## rhombohedral Ti$_{2}$Hf$_{2}$MoC$_{5}$ (R$\bar{3}$m, rhombohedral), neutral C vacancy (next to 3 Hf and 3 Mo), simulation box of 40 atoms
DFT-r2SCAN results
DOS near E$_{F}$ (about ±0.4 eV): 0.225 states/eV per atom

## orthorhombic Mg$_{3}$Au$_{2}$In (Pmc2$_{1}$, orthorhombic), (110)-oriented surface, 4.0 Å slab
DFT-r2SCAN results
remark: doubtful
DOS near E$_{F}$ (about ±0.2 eV): 0.464 states/eV per atom

## rhombohedral CaCoNi$_{2}$Ga$_{4}$ (R$\bar{3}$m, rhombohedral), (11$\bar{2}$0)-oriented surface, 10.0 Å slab
DFT-HSE06 results
remark: doubtful: it includes the strain energy of another functional's geometry
surface formation energy: 1.3 J m⁻²

## monoclinic Pd$_{5}$Sn (C2/m, monoclinic), (010)-oriented surface, 8.0 Å slab
HSE12 results
remark: doubtful: it includes the strain energy of another functional's geometry
surface formation energy: 1.4 J m⁻²

## D019 trinickel aluminide
mTASK results
DOS near E$_{F}$ (about ±0.2 eV): 0.735 states/eV per atom
spin polarization ratio near the Fermi energy: -58.65 %
maximum local spin moment: 0.434 μ_B
observed: Ni3Al (cubic Cu3Au type (L1_2), Pm-3m): ordered moment 0.075 μB (for Ni, magnetisation)

## In2Ga2S3Se3 (C2), (100) surface, 14.3 Å film
DFT-HSE06 results
remark: doubtful: it includes the strain energy of another functional's geometry
surface formation energy: 0.3 J m⁻²

## rhombohedral AlSnS$_{2}$ (R$\bar{3}$m, rhombohedral), neutral Al vacancy, pure-element reservoirs, 28-atom supercell
DFT-r2SCAN results
defect formation enthalpy ΔH$_{f}$: 3.4 eV

## monoclinic MnAu$_{2}$Ag$_{6}$ (C2/m, monoclinic), (001)-oriented surface, 12.1 Å slab
EV93 results
DOS near E$_{F}$ (about ±0.2 eV): 0.359 states/eV per atom
maximum local spin moment: 4.070 μ_B

## trigonal Mg$_{2}$VI$_{6}$ (P$\bar{3}$1m, trigonal), isolated sheet, 2-layer
HSE06+D3 results
computed bandgap: 4.0 eV

## LaPtPdIn (P-6m2), Ag substituting for Pt, 1 in 8
MS1 results
remark: doubtful: it includes the strain energy of another functional's geometry
substitutional energy: 1.0 eV

## MnPd2O6 (P-31m)
DD-RSH-CAM results
computed width of the largest electronic gap close to E$_{F}$: 3.067 eV
computed E$_{gap}$ (HOMO-LUMO): 3.067 eV
maximum local spin moment: 3.080 μ_B

## monoclinic CdZn$_{2}$S$_{3}$ (Cc, monoclinic), (010)-oriented surface, 5.9 Å slab
PBEsol+D3(BJ) results
remark: doubtful: it includes the strain energy of another functional's geometry
surface formation energy: 0.8 J m⁻²

## Bi2Sb2S3Te3 (Pm)
rVV10 results
computed bandgap: 0.1 eV

## monoclinic CuCdAlS$_{3}$ (Cm, monoclinic), neutral S vacancy (next to 2 Al, 1 Cd and 1 Cu), pure-element reservoirs, 36-atom supercell
optB88-vdW results
remark: doubtful: it includes the strain energy of another functional's geometry
defect formation enthalpy ΔH$_{f}$: 3.5 eV

## trigonal InSiTe$_{3}$ (P$\bar{3}$1m, trigonal)
DFT-HSE06 results
computed width of the largest electronic gap close to E$_{F}$: 0.968 eV
computed E$_{gap}$ (HOMO-LUMO): 0.968 eV

## monoclinic Y$_{3}$Ir$_{2}$Ga$_{9}$ (C2/m, monoclinic)
r²SCAN+D3(BJ) results
DOS near E$_{F}$ (about ±0.4 eV): 0.240 states/eV per atom

## monoclinic Y$_{2}$Sc$_{4}$InN$_{7}$ (C2/m, monoclinic), neutral Y antisite on the Sc site (site 2 of 2), pure-element reservoirs, 42-atom supercell
r²SCAN+rVV10 results
defect formation enthalpy ΔH$_{f}$: 0.5 eV

## trigonal Mg$_{2}$HfPt$_{3}$ (P$\bar{3}$m1, trigonal), neutral Pt antisite on the Hf site, pure-element reservoirs, 36-atom supercell
vdW-DF-C09 results
remark: doubtful: it includes the strain energy of another functional's geometry
defect formation enthalpy ΔH$_{f}$: 2.0 eV

## cubic MnFeNiGa (F$\bar{4}$3m, cubic), (110)-oriented surface, 4.0 Å slab
HISS results
total magnetic moment per atom: 2.0 μB/atom

## triclinic MgZn$_{7}$S$_{4}$Se$_{4}$ (P1, triclinic), neutral native Se interstitial, pure-element reservoirs, 32-atom supercell
DFT-HSE06 results
remark: doubtful: it includes the strain energy of another functional's geometry
defect formation enthalpy ΔH$_{f}$: 2.2 eV

## tetragonal ordered In$_{0.6}$Ga$_{0.4}$Te (I4/mmm, tetragonal), (001)-oriented surface, 15.0 Å slab
DFT-HSE06 results
DOS near E$_{F}$ (about ±0.2 eV): 0.384 states/eV per atom

## monoclinic Sc$_{3}$InAl$_{3}$N$_{7}$ (Cm, monoclinic), neutral N vacancy (site 1 of 7), pure-element reservoirs, 42-atom supercell
DFT-PBEsol results
defect formation enthalpy ΔH$_{f}$: 3.3 eV

## monoclinic Cu$_{2}$HgGeSSe$_{3}$ (Cm, monoclinic), (010)-oriented surface, 4.0 Å slab
DFT-r2SCAN results
mean distance to the closest neighbouring atom: 2.290 Å
height difference between the highest and lowest nuclei in the film: 3.962 Å
shortest nearest-neighbor distance: 2.202 Å

## A15 Mo$_{3}$Ir, Ce replacing Mo, 1 of 24 replaced
DFT-r2SCAN results
substitutional energy: 1.1 eV

## cubic Rh$_{7}$In (Fm$\bar{3}$m, cubic), Cd replacing In, 1 of 4 replaced
r²SCAN+SOC results
DOS near E$_{F}$ (about ±0.4 eV): 1.044 states/eV per atom

## AuRhO2 (P63/mmc)
MACE-MPA-0 (machine-learned potential) results
stiffness matrix element C44: 38.81 GPa
Poisson's ratio (Hill): 0.356
longitudinal acoustic velocity (polycrystalline average): 4.377 km/s
transverse elastic wave velocity in the polycrystal: 2.070 km/s
Debye temperature derived from elastic moduli: 294.2 K

## tetragonal V$_{5}$Al$_{3}$ (I4/mmm, tetragonal), (100)-oriented surface, 9.1 Å slab
DFT-HSE06 results
electron work function: 4.5 eV

## tetragonal Ir$_{2}$Rh (I4$_{1}$/amd, tetragonal), (001)-oriented surface, 17.2 Å slab
DFT-r2SCAN results
electron work function: 5.4 eV

## monoclinic Ca$_{3}$Ag$_{2}$Zn$_{7}$ (C2/m, monoclinic), neutral Ca vacancy (20-fold site), pure-element reservoirs, 36-atom supercell
PET-OMat-S (machine-learned potential) results
defect formation enthalpy ΔH$_{f}$: 2.2 eV

## PdCu$_{3}$, film with its surfaces parallel to the (100) planes, thickness ≈ 7 Å
SG4 results
electron work function: 4.6 eV

## trigonal SrH$_{2}$S$_{2}$ (P$\bar{3}$m1, trigonal), isolated sheet, 4-layer
PET-OMat-S+D3(BJ) (machine-learned potential) results
cleavage energy E$_{cl}$: 0.3 J m⁻²

## Hf3MnN (Cmcm)
r²SCAN+rVV10 results
DOS near E$_{F}$ (about ±0.4 eV): 0.787 states/eV per atom